Calculated properties

We ran PBE+U on SrPb₂V₆O₁₈ [R3m, #160] and found that its cell volume per atom is 14 A^3/atom.
We ran GFN1-xTB (tight binding) on Ga₂AlAs₃ [Imm2, #44] (-0.8% uniaxial deformation along [010]) and found that its cell volume per atom is 23 A^3/atom.
When Ga2SeS [P-6m2] is calculated with PBE+D3(BJ), the theoretical E_g is 1.1 eV.
When Hf₂TiNbO₈ [Cm, #8] is calculated with PW91, the magnetization M is 0.1 μB per atom.
We ran HSE06@PBE on MgCd₂SnO₄ [Amm2, #38] (-2% uniaxial deformation along [010]) and found that its theoretical minimum vertical band gap is 1.084 eV.
When NiMo₂ [Fm3̄m, #225] is calculated with SevenNet-0 (machine-learned potential), the cell volume per atom is 16 A^3/atom.
We ran PBE on Fe₃GaN [Pm3̄m, #221] and found that its DOS near E_F (about ±0.2 eV) is 0.574 states/eV per atom, its DOS spin polarization near E_F is -22.90 % and its largest local spin magnetic moment μ_spin is 1.928 μ_B.
We ran PBEsol on NaGe₃ [Pm3̄m, #221] and found that its K_0 is 56 GPa.
When K4CdAs2 (R-3m) is measured, the volume is 38.42 Å³/atom (diffraction). When K4CdAs2 [R-3m] is calculated with PBEsol, the cell volume per atom is 38 A^3/atom.
We ran PBEsol on LiNbO3-type LiTaO₃ ((0001) biaxial strain, ε_∥ = +2.25%, ε_⊥ = 0) and found that its avg. NN distance r_NN is 1.969 angstrom, its shortest Ta nearest-neighbour distance is 1.929 angstrom and its longest center-to-vertex distance in the Ta coordination polyhedron is 2.072 angstrom.
When Co2PtNi2 [R3m] (-1.2% biaxial strain in the (0001) plane) is calculated with PBEsol, the cell volume per atom is 11 A^3/atom.
When Hf2TaNi2Si3 [Cm] (-1.6% biaxial strain in the (001) plane) is calculated with PBEsol, the length of lattice vector a is 9.430 angstrom, the lattice parameter b is 3.718 angstrom, the unit-cell edge length c is 12.89 angstrom, the mass density is 10.87 g cm⁻³, the avg. NN distance r_NN is 2.395 angstrom and the shortest Ta nearest-neighbour distance is 2.618 angstrom.
When AgBiO₂ [R3̄m, #166] is calculated with BLYP, the cell volume per atom is 17 A^3/atom.
When Al4PAs2Sb [Amm2] is calculated with vdW-DF2, the hole effective mass (harmonic mean over directions) is 0.208 m0.
We ran HSE06 on tetragonal PbTiO₃ [P4mm, #99] (cell parameters taken from BaTiO₃) and found that its theoretical minimum vertical band gap is 3.234 eV.
When ZrVP [Pnma, #62] (-1.5% biaxial strain parallel to (100)) is calculated with PBEsol, the DOS near E_F (about ±0.4 eV) is 0.493 states/eV per atom, the strain energy per atom is 7.925 meV atom⁻¹ and the average in-plane normal stress (+ tensile, − compressive) is -5.416 GPa.
Experiment gives MnSe (NaCl type, Fm-3m) a band gap of 2.5 eV. We ran HSEsol on MnSe [R-3m] and found that its theoretical E_g is 2.1 eV.
We ran PBEsol on Mn₂SbPb [P6̄m2, #187] and found that its DOS near E_F (about ±0.2 eV) is 0.562 states/eV per atom, its mean Fermi velocity ⟨v_F⟩ is 4.723 10⁵ m/s, its DOS spin polarization near E_F is -8.22 % and its largest local spin magnetic moment μ_spin is 3.191 μ_B.
We ran LDA on Mg4Zn3O7 [R-3m] (remark: doubtful: it includes the strain energy of another functional's geometry) and found that its heat of formation is -2.6 eV per atom.
When OsSbS [P21/c] is calculated with optB88-vdW, the cell volume per atom is 19 A^3/atom.
We ran PBE on Cr₂CN [R3̄m, #166] (spin polarisation off) and found that its cell volume per atom is 8 A^3/atom.
When Ga3AlP4 [Cm] (-1.5% biaxial strain in the (001) plane) is calculated with PBE, the hole effective mass (harmonic mean over directions) is 0.294 m0, the strain energy per atom is 4.649 meV atom⁻¹ and the average in-plane normal stress (+ tensile, − compressive) is -2.411 GPa.
We ran PBEsol on B1 LuS (-3% biaxial strain parallel to (110)) (remark: doubtful: the k-mesh, or the interpolation on it, may be too coarse) and found that its DOS near E_F (about ±0.2 eV) is 0.370 states/eV per atom and its mean Fermi velocity ⟨v_F⟩ is 9.876 10⁵ m/s.
When Na₂BiSbO₄ [P1, #1] is calculated with MACE-MPA-0+D3(BJ) (machine-learned potential), the cell volume per atom is 15 A^3/atom.
When La2CoSnO6 [P4/mmm] (at 6 GPa) is calculated with PBEsol, the length of lattice vector a is 3.899 angstrom, the unit-cell edge length c is 7.837 angstrom, the mass density is 7.688 g cm⁻³, the avg. NN distance r_NN is 2.060 angstrom, the shortest Co nearest-neighbour distance is 1.897 angstrom and the longest center-to-vertex distance in the Co coordination polyhedron is 1.949 angstrom.
When InAlAsP [Pmm2, #25] (+1% uniaxial deformation along [100]) is calculated with PBE, the length of lattice vector a is 4.149 angstrom, the lattice parameter b is 4.136 angstrom, the unit-cell edge length c is 5.817 angstrom, the mass density is 4.121 g cm⁻³, the avg. NN distance r_NN is 2.481 angstrom and the shortest As nearest-neighbour distance is 2.485 angstrom.
When LaY4N5 [R-3m] (-1% biaxial strain in the (0001) plane) is calculated with PBE (remark: without LO-TO splitting), the highest optical phonon frequency at Γ is 541 cm⁻¹.
Experimentally, MnNi2Ge (L2_1 Heusler, cubic, Fm-3m) at ambient pressure has a = 5.822 Å (300 K, x-ray diffraction). We ran PBE on Heusler MnNi₂Ge [Fm3̄m, #225] (at a pressure of 10 GPa) and found that its length of lattice vector a is 5.702 angstrom, its mass density is 8.775 g cm⁻³, its avg. NN distance r_NN is 2.469 angstrom, its shortest Ge nearest-neighbour distance is 2.469 angstrom, its longest center-to-vertex distance in the Ge coordination polyhedron is 2.469 angstrom and its volume change is -5.323 %.
We ran PBE on Ta₂VMn [P2/m, #10] (-2% biaxial strain parallel to (001)) and found that its theoretical E_g is 0.0 eV.
When InTe [C2/m, #12] is calculated with PBE+D3(BJ), the lowest optical phonon frequency at Γ (imaginary shown as negative) is 41.98 cm⁻¹.
We ran SevenNet-l3i5 (machine-learned potential) on ReCoNiAl [P4mm] and found that its lowest optical phonon frequency at Γ (imaginary shown as negative) is 93.06 cm⁻¹.
When BaSr₂Zr₃O₉ [P4/mmm, #123] (cell parameters taken from BaSr₂Ti₃O₉) is calculated with HSE06, the theoretical minimum vertical band gap is 5.178 eV.